First-principles data

Al5In3 (space group Amm2) by DFT-PBEsol -> density 4.809 g/cm³, mean distance to the closest neighbouring atom 2.852 Å, lattice parameter along the a axis 4.578 Å, cell length b 5.908 Å, c-axis lattice parameter 12.24 Å, average distance from Al to its 12 nearest neighbors 3.101 Å
GaSe2Y3 (space group #71), (010)-oriented surface, 8.6 Å thick layer by DFT-PBEsol -> vacuum work function 3.47 eV
Li2CaAg2P2 (space group R-3m), (10-11) surface, 3.6 Å film by DFT (r2SCAN) (remark: doubtful: the gap is so narrow that the bands may be crossed or inverted) -> computed bandgap 0.12 eV
Ni7Zn3 (space group C2/m) by SevenNet-0 (machine-learned potential) -> lowest zone-center optical phonon frequency (negative if imaginary) 95.01 cm-1
Nb3PdS6 (space group R-3), (11-20) surface, 11.6 Å film by hybrid DFT (HSE06) -> average DOS within approximately ±0.2 eV of the Fermi level 0.225 states/eV per atom
K2CuP (space group Cmcm), Ni substituting for Cu, 1 in 8 by r2SCAN+rVV10 -> computed largest spacing between adjacent energy levels near the Fermi level 0.502 eV, computed ε(lowest unoccupied) − ε(highest occupied) 0.502 eV
Ba6Ni5O15 (space group R32), Pt substituting for Ni (site 2 of 3), 1 in 5 by DFT (r2SCAN) -> lattice parameter along the a axis 9.950 Å, c-axis lattice parameter 13.02 Å, average of the 6 shortest interatomic distances from the doping site 2.027 Å, relative change in volume per atom 2.624 %
TaCr2S6 (space group P-31m) by vdW-DF-cx -> average DOS within approximately ±0.4 eV of the Fermi level 0.450 states/eV per atom, electron spin polarization in an energy window around EF 76.06 %, maximum atom-resolved spin moment 2.619 Bohr magnetons
AsGa4In3Sb6 (space group #1) by HISS+SOC -> computed largest spacing between adjacent energy levels near the Fermi level 0.400 eV, computed ε(lowest unoccupied) − ε(highest occupied) 0.400 eV
CuInSe3Sr (space group #11), (010)-oriented surface, 4.0 Å thick layer by hybrid DFT (HSE06) -> valence band maximum below the vacuum level 5.80 eV
Bi2CoTi4 (space group #140) by DFT (LDA) (remark: doubtful: it includes the strain energy of another functional's geometry) -> enthalpy of formation -0.38 eV atom⁻¹
AgCu9 (space group #65), neutral V_Cu (site 3 of 5), in the copper-rich limit, using a cell of 50 atoms by hybrid DFT (HSE06) (remark: doubtful: it includes the strain energy of another functional's geometry) -> defect formation enthalpy ΔHf 0.87 eV
Ga2PdRu (space group #225), Au_Ru, site fraction 1/8 by DFT-PBEsol -> average DOS within approximately ±0.4 eV of the Fermi level 0.489 states/eV per atom
InGaSe3 (space group P21/m), sheet, 3 layers by rVV10 -> energy of cleavage 0.08 J/m^2
As2Mg2Sr (space group #164), (10-11)-oriented surface, 16.9 Å thick layer by HISS -> electron affinity (EA) 2.00 eV
GeN4Si2 (space group #11), (010)-oriented surface, 5.9 Å thick layer by DFT-PBEsol -> specific surface energy 2.53 J/m^2
Ca3Ga4Ni2 (space group #12), (010)-oriented surface, 6.4 Å thick layer by DFT (LDA) -> computed bandgap 0.00 eV
As3Ga4In2P3 (space group #115), neutral P_i, 24-atom supercell by hybrid DFT (HSE06) -> computed largest spacing between adjacent energy levels near the Fermi level 0.209 eV, computed ε(lowest unoccupied) − ε(highest occupied) 0.000 eV
Ir2Mg6Rh, film, in (0001) orientation,, ~8 Å thick, indexed on the ordered crystal's axes, outermost Mg replaced by Hg by hybrid DFT (HSE06) -> average DOS within approximately ±0.2 eV of the Fermi level 0.369 states/eV per atom
ordered In0.75Ga0.25N (space group #121) by hybrid DFT (HSE06) -> computed largest spacing between adjacent energy levels near the Fermi level 0.980 eV, computed ε(lowest unoccupied) − ε(highest occupied) 0.980 eV
ZrTi3V2C6 (space group C2/m) by DFT-PBEsol -> enthalpy of formation -0.74 eV atom⁻¹
ordered HfAs0.5P0.5 (space group #166) by MACE-MPA-0 (machine-learned potential) -> bulk modulus 124 GPa
Eu2Ag2PAs (space group P-6m2), neutral P-on-As antisite, 24-atom cell, from the pure elements by MACE-MPA-0 (machine-learned potential) -> defect formation enthalpy ΔHf 0.02 eV
BiCO3, neutral V_C in a sheet, 40-atom supercell by r2SCAN+D4 -> computed largest spacing between adjacent energy levels near the Fermi level 1.163 eV, computed ε(lowest unoccupied) − ε(highest occupied) 0.000 eV
Ba2RuInO6 (space group Fm-3m), Hg substituting for In, 1 in 4 by PBEsol+DMFT (remark: not the ground state) -> maximum dynamically screened moment of a d shell in the paramagnetic state 2.370 Bohr magnetons, maximum instantaneous local moment of a d shell 2.692 Bohr magnetons
ordered Rb0.5K0.5C (space group #62), (010)-oriented surface, 11.4 Å thick layer by hybrid DFT (HSE06) -> electron affinity (EA) 0.67 eV
NbO4Sc (space group #65) by B3LYP -> computed bandgap 3.94 eV [experimental value: NbO4Sc (P2/c): optical gap = 4.8 eV (from a fit with excitons, not a Tauc plot, at room temperature, by diffuse reflectance, on a powder)]
Hf2Nb2Zn (space group I4/mmm), (110) surface, 4.7 Å film by DFT (LDA) (remark: doubtful: it includes the strain energy of another functional's geometry) -> specific surface energy 2.09 J/m^2
B2O6PbZr (space group #148), Ga_Pb, site fraction 1/7 by DFT-PBEsol -> substitution energy 1.91 eV
S4TeZr (space group #12) by DFT (LDA) (remark: doubtful: it includes the strain energy of another functional's geometry) -> enthalpy of formation -0.85 eV atom⁻¹
Ti6Al2O (space group P-3m1), (0001) surface, 13.9 Å film by DFT-PBEsol -> vacuum work function 4.50 eV
Mg5Zn (space group #155), (10-10)-oriented surface, 9.2 Å thick layer by DFT (LDA) -> vacuum work function 3.81 eV